DFT results

crystal & symmetry & case & functional & remark & result & experiment \\
\hline
Al4TeSe2S & #6 & - & HSE06+D3(BJ) & - & calculated electronic band gap 1.6 eV & - \\
PbSi6C7 & #119 & - & DFT (PBEsol) & - & mean atomic volume 11 A^3/atom & - \\
ZrTiCu2Si4 & #99 & - & vdW-DF3-opt2 & - & ΔE_f -0.5 eV per atom & - \\
CdRuNiPb & F-43m & - & DFT-LDA & - & density of states within about 0.2 eV of the Fermi energy 0.631 states/eV per atom; average Fermi velocity 4.199 10⁵ m/s & - \\
beta-Ti3Au & - & - & PET-OMat-S (machine-learned potential) & - & mean atomic volume 17 A^3/atom & volume 16.54 Å³/atom (diffraction) \\
In5As4Sb & #160 & external pressure of 1 GPa & r2SCAN0 & - & calculated smallest direct gap 0.773 eV & - \\
CaPd2Ag4 & I4/mmm & - & hybrid DFT (HSE06) & - & lowest ω_opt(Γ) (< 0 if imaginary) 58.83 cm^-1 & - \\
CdGa2Se2Te2 & #5 & - & DFT (r2SCAN) & - & static relative permittivity 11 & - \\
Cu2Sb & #129 & - & hybrid DFT (HSE06) & - & density of states within about 0.2 eV of the Fermi energy 0.249 states/eV per atom & - \\
NaGaIn2F6 & R-3m & - & DFT-LDA & - & mean atomic volume 14 A^3/atom & - \\
ScTaO4 & P21/c & - & hybrid DFT (HSE06) & - & calculated smallest direct gap 4.135 eV & - \\
ZnSe & - & uniaxial strain ∥ [001]: +1.5% & DFT (PBEsol) & - & strain energy E_s 0.787 meV/atom; uniaxial tensile stress (negative in compression) 0.766 GPa & - \\
LaCoGa5 & #123 & - & vdW-DF2 & - & density of states within about 0.2 eV of the Fermi energy 0.493 states/eV per atom & - \\
rhombohedral KNbO3 & R3m & +2% biaxial strain in the (0001) plane & DFT (PBEsol) & without LO-TO splitting & highest Γ-point phonon frequency 558 cm^-1 & unstrained KNbO3 (R3m): highest zone-centre phonon 600 cm⁻¹ (A1(TO) frequency) \\
delafossite ScCuO2 & #166 & (11-20)-plane biaxial strain: +1% & MACE-MPA-0 (machine-learned potential) & - & strain energy E_s 2.356 meV/atom; direction-averaged in-plane stress σ_ip (positive for tension) 2.849 GPa & - \\
Mg2Sc2MoWO8 & #12 & external pressure of 10 GPa & DFT (PBEsol) & not the ground state & lowest ω_opt(Γ) (< 0 if imaginary) -377.6 cm^-1 & - \\
HfMg5 & Cmmm & - & DFT (r2SCAN) & - & ΔE_f 0.1 eV per atom & - \\
MnV2O4 & #227 & using the ZnV2O4 cell parameters & DFT (r2SCAN) & - & magnetic moment 1.3 μB per atom & unstrained MnV2O4 (spinel, Fd-3m): saturation moment per atom 0.3 μB \\
HfTiAu2 & #99 & - & DFT (r2SCAN) & - & mean atomic volume 18 A^3/atom & - \\
AgAuSn & #166 & - & r2SCAN+SOC & doubtful: it includes the strain energy of another functional's geometry & ΔE_f 0.0 eV per atom & - \\
Ba2CaSbBr2Cl & #123 & using the Sr2CaSbBr2Cl cell parameters & rev-vdW-DF2 & without LO-TO splitting & highest Γ-point phonon frequency 191 cm^-1 & - \\
ScInGaAl & Pmmm & - & DFT (r2SCAN) & doubtful & average Fermi velocity 6.307 10⁵ m/s & - \\
SnZn4SSe4 & R3m & - & DFT (r2SCAN) & - & hole eff. mass (directional harmonic avg.) 0.436 m0 & - \\
LiO2Cl & #63 & external pressure of 1 GPa & rVV10 & - & lowest ω_opt(Γ) (< 0 if imaginary) 52.84 cm^-1 & - \\
GaAl3PN2As & Pm & - & r2SCAN+D3(BJ) & - & excess enthalpy over a mechanical mixture of Pm GaAl3N3As and Pm GaAl3P3As 12.23 meV/atom & - \\
NaTaOCl4 & #5 & (100)-plane biaxial strain: -0.8% & rVV10 & without LO-TO splitting & highest Γ-point phonon frequency 502 cm^-1 & - \\
Ga5PAs4 & #82 & - & MACE-MPA-0 (machine-learned potential) & - & c44 48.97 GPa; ν (Hill average) 0.273; empirically estimated Vickers hardness 5.660 GPa; v_L (polycrystal) 4.949 km s⁻¹; S-wave velocity of the polycrystalline material 2.766 km s⁻¹; θ_D from the mean sound velocity 322.2 K & - \\
Bi2SiO5 & Cmc21 & - & hybrid DFT (HSE06) & - & calculated smallest direct gap 4.060 eV & - \\
Li2Al2SeTe3 & #156 & - & optB86b-vdW & - & density of states within about 0.2 eV of the Fermi energy 0.959 states/eV per atom & - \\
Ta2Sn & I4/mmm & - & DFT (r2SCAN) & without LO-TO splitting & highest Γ-point phonon frequency 197 cm^-1 & - \\
InBi & P4/nmm & +2.25% shear strain between [100] and [001] & optB88-vdW & - & calculated electronic band gap 0.0 eV & - \\
AlTe & #166 & - & DFT-LDA & - & lowest ω_opt(Γ) (< 0 if imaginary) 49.06 cm^-1 & - \\